HoS (Fm-3m): calculated and measured properties

### Lattice constant a
| source | value | notes |
|---|---|---|
| DFT-PBE | 5.577 Å | calculated |
| measured | 5.465 Å | NaCl type |

### Volume
| source | value | notes |
|---|---|---|
| DFT-PBE | 20.67 Å³/atom | calculated |
| DFT (r2SCAN) | 20.49 Å³/atom | calculated |
| PET-OMat-S (machine-learned potential) | 20.64 Å³/atom | calculated |
| r²SCAN+rVV10 | 20.32 Å³/atom | calculated |
| hybrid DFT (HSE06) | 20.35 Å³/atom | calculated |
| measured | 20.10 Å³/atom | diffraction |
| measured | 20.40 Å³/atom | diffraction |